When MgInSiN3 (Cc) is calculated with r2SCAN, the orientationally averaged effective hole mass (harmonic average) is 1.023 m_e.

We ran r2SCAN+SOC on a neutral Zr vacancy (3-fold site) in Zr4InN3 (P63/mmc) (48-atom cell) and found that its electronic DOS in a window of about ±0.4 eV centered on the Fermi energy is 0.312 states/eV per atom.

When the (101) facet of Nb5Mn (P4/mmm) (9.1 Å film) is calculated with HSE06 (remark: doubtful: it includes the strain energy of another functional's geometry), the surface energy σ is 2.69 J/m2.

We ran PBEsol+DMFT on Mn substituting for Co in IrCo2Ni (P4/mmm) (25% Mn) and found that its largest persistent d-electron local moment in the paramagnet is 3.144 μB and its maximum short-time (τ = 0) d-shell moment is 3.408 μB.

When Sn substituting for Mn in B2 NiMn (1 in 16) is calculated with r2SCAN (remark: doubtful), the cell spin magnetic moment is 72.15 μB.

When iridium monosilicide (P2_1/c) is calculated with r2SCAN+SOC, the electronic DOS in a window of about ±0.2 eV centered on the Fermi energy is 0.091 states/eV per atom.

When neutral Zn on the Ti site (site 2 of 5) in Ti12ZnGa3 (P4/mmm) (32-atom cell) is calculated with r2SCAN, the electronic DOS in a window of about ±0.4 eV centered on the Fermi energy is 1.015 states/eV per atom.

We ran HSE06 on a neutral Ag vacancy defect in Sc2Zr2Ag (I4/mmm) (25-atom cell, from the pure elements) (remark: doubtful: it includes the strain energy of another functional's geometry) and found that its formation energy E_f is 1.27 eV.

When the (11-20) surface of CaHgO2 (P63/mmc) (7.1 Å film) is calculated with SOGGA, the conduction band minimum below the vacuum level is 2.55 eV.

We ran r2SCAN on the (110) surface of InAlAsSb (Pmn21) (11.2 Å film) and found that its surface energy σ is 0.53 J/m2.

We ran LDA on the (100) facet of YSc2ZrSb2 (I4mm) (4.2 Å film) and found that its electronic DOS in a window of about ±0.2 eV centered on the Fermi energy is 1.841 states/eV per atom.

When Nb7Mo (I4/mmm) is calculated with MACE-MPA-0 (machine-learned potential), the c11 is 206.0 GPa, the c12 is 217.1 GPa, the c13 is 126.2 GPa, the c33 is 286.4 GPa and the c44 is -7.52 GPa.

When a (11-20) film of RuAgCu2 (about 8 Å thick) is calculated with LDA (remark: doubtful), the largest atomic spin magnetic moment is 0.000 μB.

When the (100) facet of SrInAlTe4 (P4/nbm) (12.4 Å film) is calculated with HSE06, the conduction band minimum below the vacuum level is 4.12 eV.

We ran LDA on strontium thioaluminate (I422) and found that its cell volume per atom is 21.9 Å³/atom.

We ran r2SCAN on CsGaSe2 (C2/c) and found that its cell volume per atom is 35.0 Å³/atom.

In the lab, Hf3N4 (I-43d) shows a volume of 10.75 Å³/atom (diffraction). When hafnium(IV) nitride (Pnma) is calculated with PET-OMAD-S+D3(BJ) (machine-learned potential), the cell volume per atom is 11.6 Å³/atom.

We ran r2SCAN on the (100) surface of Zr2InAl (I4/mmm) (4.3 Å film) and found that its computed energy band gap is 0.00 eV.

When Pb substituting for Na in KNaTa2O6 (Fm-3m) (1 in 4) is calculated with MACE-MPA-0+D3(BJ) (machine-learned potential), the substitution energy E_sub is 1.73 eV.

We ran r2SCAN on Ru substituting for Rh in RhPd2Cu5 (Fmmm) (1 in 4) and found that its electronic DOS in a window of about ±0.4 eV centered on the Fermi energy is 0.757 states/eV per atom, its spin polarization near the Fermi level is -19.97 %, its cell spin magnetic moment is 3.703 μB and its largest atomic spin magnetic moment is 1.583 μB.

When the (110) facet of Nb3Ru (Cmcm) (10.4 Å film) is calculated with HSE06 (remark: doubtful: it includes the strain energy of another functional's geometry), the surface energy σ is 3.11 J/m2.

We ran LDA on the (110) facet of Co4Ga3Ge (P4/mmm) (6.0 Å film) (remark: doubtful: it includes the strain energy of another functional's geometry) and found that its surface energy σ is 1.79 J/m2.

We ran PBEsol on WTiSi2C4 (P3m1) and found that its electronic DOS in a window of about ±0.2 eV centered on the Fermi energy is 0.292 states/eV per atom.

We ran HSE06 on the (100) facet of MgPbS2 (C2/m) (22.5 Å film) and found that its VBM depth below vacuum is 4.73 eV.